Crystal & Symmetry & Case & measured & Functional & Result \\
\hline
Fe$_{4}$CoAl$_{5}$ & P4/mmm & - & - & r2SCAN & enthalpy of formation -0.29 eV atom⁻¹ \\
Cr5B3 & I4/mcm & - & volume 9.18 Å³/atom (diffraction) & r2SCAN & volume per atom 9.0 Å3/atom \\
AuAsS & P2$_{1}$/c & - & - & HSE06 & calculated energy gap 0.40 eV \\
hafnon (HfSiO$_{4}$) & - & - & Young's modulus 297 GPa (powder, nanoindentation) & HSE06 & E (HSE06) 294 GPa; shear modulus (HSE06) 114 GPa; B (HSE06) 235 GPa; specific Young's modulus 42.3 GPa cm³/g \\
ordered Mg$_{0.5}$Cd$_{0.5}$O & Pna2$_{1}$ & - & - & r2SCAN & shear modulus 32.2 GPa; Young modulus 88.5 GPa \\
Rb$_{2}$Te & P6$_{3}$/mmc & (0001) surface plane & - & r2SCAN & surface energy σ 0.20 J/m^2 \\
Co$_{3}$Ga$_{2}$Sn$_{2}$ & Immm & (103) surface plane & - & r2SCAN & surface energy σ 1.06 J/m^2 \\
DyCr$_{2}$Si$_{2}$C & P4/mmm & - & - & r2SCAN & crystallographic density D$_{x}$ 6.70 g/cm^3; D(E$_{F}$) 0.43 per eV per atom \\
Li$_{2}$SnS$_{3}$ & C2/c & (101) surface plane & - & r2SCAN & surface energy σ 0.38 J/m^2 \\
Al2SiTe & P-3m1 & - & - & r2SCAN & calculated energy gap 0.25 eV \\
Ti$_{2}$SnO$_{6}$ & P$\bar{3}$1m & - & - & HSE06, with r2SCAN's spin-orbit correction & calculated absorber band gap in the cell 3.47 eV \\
BaSe$_{3}$ & P$\bar{4}$2$_{1}$m & - & - & r2SCAN+rVV10 & bulk modulus K 37 GPa \\